Computed values

GeSi5N8 (#6) by MACE-MPA-0+D3(BJ) (machine-learned potential) => mean atomic volume 10.7 Å^3/atom
SrCaFe2O6 (#123), -1.5% biaxial strain in the (100) plane by SevenNet-l3i5 (machine-learned potential) => mean atomic volume 11.4 Å^3/atom
PbSn3Se8 (#65) by PBE => mean atomic volume 30.4 Å^3/atom
PbGeP2 (I-42d) by PET-OMAD-S (machine-learned potential) => mean atomic volume 23.5 Å^3/atom
cubic perovskite BaTiO3, +0.75% biaxial strain in the (001) plane by rigid-ion Morse (force field) => mean atomic volume 12.9 Å^3/atom [observed: unstrained BaTiO3 (Pm-3m): volume = 12.87 Å³/atom (diffraction)]
matlockite PbFCl, -3% biaxial strain in the (001) plane by PBE => mean atomic volume 20.8 Å^3/atom [observed: unstrained PbFCl (P4/nmm): volume = 20.31 Å³/atom (diffraction)]
AlBN2 (#26) by CHGNet 0.3.0+D3(BJ) (machine-learned potential) => mean atomic volume 8.0 Å^3/atom
ZrTe2 (Pa-3) by LDA => mean atomic volume 29.0 Å^3/atom
Co (#139) by LDA => mean atomic volume 10.2 Å^3/atom [observed: Co (Fm-3m): volume = 11.13 Å³/atom (diffraction)]
Fe2Co3Pt (#65), +1.6% biaxial strain in the (100) plane by PET-OMat-S (machine-learned potential) => mean atomic volume 12.4 Å^3/atom
MgZnO2 (#156) by PBEsol => mean atomic volume 11.9 Å^3/atom
HfTiZr2O8 (I-42m), +0.75% uniaxial strain along [001] by r²SCAN => mean atomic volume 11.0 Å^3/atom
BaSrZr2O6 (#123), -3% biaxial strain in the (001) plane by LDA => mean atomic volume 13.3 Å^3/atom
TiNbAl6 (P4/mmm) by revTPSS => mean atomic volume 15.6 Å^3/atom
CdHg2Zn3Se6 (#8) by Stillinger-Weber (force field) => mean atomic volume 25.2 Å^3/atom
Ti2NbN3 (#71), +2.25% biaxial strain in the (001) plane by PBEsol => mean atomic volume 10.0 Å^3/atom
rock-salt NbC (Fm-3m), -4.5% biaxial strain in the (111) plane by MACE-MPA-0 (machine-learned potential) => mean atomic volume 10.9 Å^3/atom [observed: unstrained NbC (Fm-3m): volume = 11.16 Å³/atom (diffraction)]
InAlN2 (#156), +1% uniaxial strain along [0001] by WC => mean atomic volume 13.0 Å^3/atom
SnP (#107) by PBEsol => mean atomic volume 21.6 Å^3/atom
TaVO5 (#11), +1.5% biaxial strain in the (010) plane by PET-OMat-S (machine-learned potential) => mean atomic volume 13.6 Å^3/atom [observed: unstrained TaVO5 (Pnma): volume = 16.19 Å³/atom (diffraction)]
CeCu3GaAl (#10), +2.4% biaxial strain in the (010) plane by LDA => mean atomic volume 15.7 Å^3/atom
SrCaZr2O6 (P4/mmm) by r²SCAN => mean atomic volume 14.1 Å^3/atom
BaCaTi2O6 (#225) by PET-OMat-S+D3(BJ) (machine-learned potential) => mean atomic volume 12.2 Å^3/atom
Al2NP (#156), +1% biaxial strain in the (0001) plane by LDA => mean atomic volume 14.9 Å^3/atom
La2AgGe3Si3 (#38) by revPBE => mean atomic volume 22.5 Å^3/atom
WMoSeTe3 (#156), -1.6% biaxial strain in the (0001) plane by rev-vdW-DF2 => mean atomic volume 23.5 Å^3/atom
HfTaNi6 (#187) by r2SCAN+rVV10 => mean atomic volume 12.2 Å^3/atom
Mg2CdZnO4 (#6), +1.6% biaxial strain in the (001) plane by MACE-MPA-0 (machine-learned potential) => mean atomic volume 13.5 Å^3/atom
YLuSe2F2 (#166), -1.6% biaxial strain in the (0001) plane by MACE-MPA-0 (machine-learned potential) => mean atomic volume 20.9 Å^3/atom
Ge2As2STe4 (#8) by PET-OMAD-S (machine-learned potential) => mean atomic volume 26.1 Å^3/atom
4H-ZnS, started as P63mc by Stillinger-Weber (force field) => mean atomic volume 19.7 Å^3/atom [observed: volume = 19.81 Å³/atom (4-layer polytype, diffraction)]
rutile-type CoF2 by PBE (remark: not the ground state) => mean atomic volume 12.0 Å^3/atom [observed: volume = 11.68 Å³/atom (diffraction)]